Simulation summary

DFT (r2SCAN) run on rock-salt YO finished: atomic volume = 13.8 Å3/atom
hybrid DFT (HSE06) run on tetragonal ordered CaZr0.125Ti0.875O3 [No. 87] finished: atomic volume = 11.4 Å3/atom
hybrid DFT (HSE06) run on raspite-type PbWO4 finished: atomic volume = 15.4 Å3/atom [expt.: volume 14.89 Å³/atom (diffraction)]
hybrid DFT (HSE06) run on AgMgVO4 [Pnma] finished: atomic volume = 12.1 Å3/atom